First-principles data

Within vdW-DF-cx, Rb₄Ge(P₂Se₆)₂ (space group Pca2₁, no. 29) is found to have a volume of 29 Å³ per atom. As measured, Rb4Ge(P2Se6)2 (Pca21) has a volume of 30.18 Å³/atom (293 K, diffraction). orthorhombic FeSe₂ was studied in AM05, where its formation energy equals -0.4 eV per atom. In the lab, FeSe2 (Pnnm) shows a formation enthalpy of -109 kJ/mol (give or take 0.052, at 298 K). Within AM05, Hf3Si2 (space group P4/mbm) is found to have a volume of 18 Å³ per atom. AgAuTe4 (space group P2/c) was studied in AM05 (remark: without LO-TO splitting), where its highest zone-center phonon equals 170 cm⁻¹. Measurements on AgAuTe4 (P2/c) find a highest zone-centre phonon of 158 cm⁻¹ (300 K, polarized Raman). Within HSE06+D3, rock-salt RbCl (space group Fm-3m) is found to have a calculated least direct gap of 6.42 eV. Measurements on it find a band gap of 8.2 eV (NaCl type). Heusler Co₂FeSi was studied in RPBE, where its magnetic moment equals 1.4 μB per atom. Measurements on it find a saturation moment per atom of 1.5 μB (L2_1, ordered bulk samples). Within r2SCANh, YAuGe (space group P6₃mc, no. 186) is found to have a Debye temperature of 282 K. Measurements on it find a Debye temperature of 289 K (calorimetric, T^3 term of the low-temperature specific heat). SrSn₂Se₄ (space group Fdd2, no. 43) was studied in LDA (remark: it relaxed far from the starting structure), where its volume equals 28 Å³ per atom. Experimentally, it has a volume of 28.99 Å³/atom (293 K, diffraction). YAl2 (space group Fd-3m) was studied in r2SCANh, where its volume equals 20 Å³ per atom. Within HSE06, hexagonal LuMnO₃ (space group P6₃cm, no. 185) is found to have a formation energy of -2.8 eV per atom. Within HSE06, Li₂SiO₃ (space group Cmc2₁, no. 36) is found to have a lattice constant a of 9.361 Å, a lattice constant b of 5.377 Å and a lattice constant c of 4.675 Å. In the lab, Li2SiO3 (Cmc21) shows a = 9.36, b = 5.395, c = 4.675 Å (diffraction, on the paper's own axes). Within vdW-DF-cx, KBaB₅O₉ (space group P2₁/c, no. 14) is found to have a volume of 12 Å³ per atom. Experimentally, it has a volume of 12.29 Å³/atom (296 K, diffraction). WOCl4 (space group I4) was studied in vdW-DF2 (remark: without LO-TO splitting), where its highest zone-center phonon equals 774 cm⁻¹. Within optB88-vdW, alpha-SrSiO3 (space group C2/c) is found to have a volume of 15 Å³ per atom. As measured, SrSiO3 (C2/c) has a volume of 14.87 Å³/atom (293 K, diffraction). SmBiW₂O₉ (space group Pnma, no. 62) was studied in vdW-DF3-opt2, where its volume equals 14 Å³ per atom. In the lab, SmBiW2O9 (Pnma) shows a volume of 14.09 Å³/atom (293 K, diffraction). Within r2SCAN0, K3Nb2AsSe11 (space group Cc) is found to have a formation energy of -0.9 eV per atom.